Sc2Te3 (Fddd, orthorhombic), under 1 GPa pressure by HSE → volume 29 Å³ per atom [expt.: Sc2Te3 (Fddd) at ambient pressure: volume = 29.41 Å³/atom (298 K, diffraction)]
Zn3Al3Si2TaO14 (P321, trigonal) by MACE-MPA-0 (machine-learned potential) → formation energy -2.6 eV per atom
BeHgPbSe4 (Ama2, orthorhombic) by optB86b-vdW (remark: doubtful: it includes the strain energy of another functional's geometry) → energy relative to the I-4 order 32.23 meV/atom
K2CdSnBr6 (R3) by r²SCAN → formation energy -1.5 eV per atom
CsRb3Gd4S8 (R-3m), on the lattice of CsRb3Gd4Se8 by MACE-MPA-0 (machine-learned potential) → bulk modulus 24 GPa
Ta2TiNb12 (I4/m), -2.25% uniaxial strain along [001], other dimensions held by r²SCAN → density of states within about 0.4 eV of the Fermi level 1.351 states/eV per atom, energy relative to the unstrained cell 7.249 meV/atom, uniaxial stress, positive in tension -5.979 GPa
Kr (Fm-3m, cubic) by HSE06+D3 → lattice constant a 6.020 Å, density 2.551 g/cm³, mean distance to the nearest neighbour 4.257 Å, shortest distance from Kr to its first shell of neighbours 4.257 Å, longest distance from Kr to its first shell of neighbours 4.257 Å [expt.: a = 5.721 Å (fcc); Kr (solid, Fm-3m): density = 2.82 g/cm³ (116 K, at the melting point)]
β-BaCu2S2, under uniaxial strain of +0.75% in the [110] direction by r²SCAN (remark: doubtful: the differences between the cells may be largely numerical noise or rounding; without LO-TO splitting) → highest zone-center phonon frequency 295 cm⁻¹
Y2InGaAl3P7 (Cm, monoclinic) by GGA-PBEsol → formation energy -0.5 eV per atom
Cs4Li3AgTi2Te8 (C2, monoclinic), biaxially strained by +1% in the (001) plane by r²SCAN → mean electron effective mass 2.02 electron masses
Sb2O3 (Pmmn, orthorhombic) by MACE-MPA-0 (machine-learned potential) (remark: doubtful: it includes the strain energy of another functional's geometry) → energy relative to the Pccn structure 163.9 meV/atom
V6O (P-31m, trigonal) by r²SCAN → volume 12 Å³ per atom
Fe2AlB2 MAB phase, under uniaxial strain of +3.6% in the [100] direction by SCAN → net magnetic moment 0.6 μB per atom [expt.: unstrained Fe2AlB2 (orthorhombic Fe2AlB2 type, Cmmm): saturation moment per atom = 0.5 μB (powder, SQUID magnetometry)]
MgZnSe2 (Pmc21, orthorhombic) by rSCAN → mean electron effective mass 0.17 electron masses
K2NaP (P63/mmc) by SevenNet-0 (machine-learned potential) → formation energy -0.3 eV per atom
Ba3CaO4 (Cmmm, orthorhombic) by revM11 → calculated band gap 8.4 eV
Sr2In6Sn (P-3m1, trigonal) by MACE-MPA-0 (machine-learned potential) → volume 30 Å³ per atom
W2MoCo2Si4 (P3m1) by HSE → formation energy 0.1 eV per atom
C4H5NO4S (P-1), +3% biaxial strain in the (001) plane by r2SCAN+D3(BJ) → volume 10 Å³ per atom [expt.: unstrained C4H5NO4S (P-1): volume = 10.29 Å³/atom (150 K, diffraction)]
Mn5Si3-type Y5Si3 by GGA-PBEsol → formation energy -0.8 eV per atom
KCrOsO6 (P312, trigonal) by PET-OMat-S (machine-learned potential) → elastic constant C44 12.31 GPa, Poisson's ratio (Hill average) 0.300, longitudinal speed of sound in a polycrystal 4.268 km/s, transverse speed of sound in a polycrystal 2.280 km/s, elastic Debye temperature 303.2 K
TaSbRh6 (P4/mmm, tetragonal), under uniaxial strain of -2.4% in the [110] direction by r2SCAN+D3(BJ)-ATM+SOC → density of states within about 0.2 eV of the Fermi level 0.573 states/eV per atom
Y2Cr2B3 (C2/m, monoclinic), lattice fixed to that of Y2Cr2C3 by PBEsol+DMFT → largest lasting moment of a d shell in the paramagnet 0.244 μB, largest instantaneous moment of a d shell 1.902 μB, mass enhancement of the quasiparticles 1.157
SnO (Pmn21), -0.5% biaxial strain in the (100) plane by TASK → hole mass (harmonic mean over directions) 0.736 m_e
Rb2NaNF6 (Fm-3m, cubic) by DFT-LDA → volume 13 Å³ per atom
RhCu2Al4 (C2/m, monoclinic) by GGA-PBEsol → volume 14 Å³ per atom
Co5Cu3 (R-3m, rhombohedral), biaxially strained by +2.25% in the (0001) plane by GGA-PBEsol → volume 11 Å³ per atom
Sn3InN (Pm-3m) by r²SCAN → density of states within about 0.2 eV of the Fermi level 0.488 states/eV per atom
Cu4Sn (R-3m) by r²SCAN → formation energy 0.3 eV per atom
Nb4V2Mo3 (P-3m1, trigonal), biaxially strained by -1% in the (0001) plane by GGA-PBEsol → volume 16 Å³ per atom
SrCaCuN (Cmcm, orthorhombic) by HSE → calculated band gap 0.0 eV
Rh5Co (P-3m1), +1% biaxial strain in the (0001) plane, other dimensions held by GGA-PBEsol (remark: doubtful) → magnetocrystalline anisotropy (positive for an easy axis) 0.022 meV/atom